Experimentally, bulk OPb (P4/nmm) has a smallest direct gap of 2.84 eV (300 K, optical absorption). HSE06@PBE gives a two-dimensional (2D) nanosheet of tetragonal OPb (4L) a calculated minimum direct band gap of 2.937 eV.

DFT (LDA) predicts that the (11-20) surface of AgBiS2 [R-3m] (4.0 Å film) has an EA of 3.71 eV.

DFT (r2SCAN) predicts that the C49-Si2Ti (001) surface (7.1 Å thick film) has a γ_surf of 1.72 J m⁻².

AM05 predicts that an Ag atom occupying a Mg lattice site (Ag_Mg) in rhombohedral B2MgO6Ti [R-3, #148] (1 of 4 replaced) has a total spin magnetic moment of the cell of 1 μB and a largest atomic spin magnetic moment of 0.428 μB.

rigid-ion Morse (force field) gives the tetragonal ordered Ge0.5Si0.5O2 (110) surface [I4_1md, #109] (8.7 Å thick film) a γ_surf of 1.87 J m⁻².

rSCAN predicts that monoclinic CdMgO3Zn [Cm, #8] (remark: doubtful: it includes the strain energy of another functional's geometry) has a ΔHf of -1.91 eV/atom.

vdW-DF2 gives S substituting for Sb (next to 1 Al and 3 In) in In2AlAsSb2 [P3m1] (1 in 8) a N(E) within ~0.4 eV of EF of 0.136 states/eV per atom.

WC predicts that the Heusler GeLiPd2 (110) surface (10.6 Å thick film) (remark: doubtful: it includes the strain energy of another functional's geometry) has a γ_surf of 0.98 J m⁻².

DFT (r2SCAN) predicts that the (11-20) surface of Cd2HgS2Te [P3m1] (4.3 Å film) has a ⟨dNN⟩ of 2.525 Å, a distance between the top and bottom atomic planes of the slab of 3.218 Å and a minimum interatomic distance of 2.467 Å.

DFT (LDA) predicts that the rhombohedral Al4As3GaSb2 (11-20) surface [R3m, #160] (8.3 Å thick film) has an ionization potential (IP) of 5.10 eV.

PBE+D3(BJ) predicts that the cubic FK (001) surface [Fm-3m, #225] (8.1 Å thick film) (remark: doubtful: it includes the strain energy of another functional's geometry) has a γ_surf of 0.32 J m⁻².

PBE+D3(BJ) predicts that a Sb atom occupying a Se lattice site (Sb_Se) (site 1 of 4) in trigonal S2Se2TaW [P3m1, #156] (1 of 12 replaced) has a substitution energy of 1.62 eV.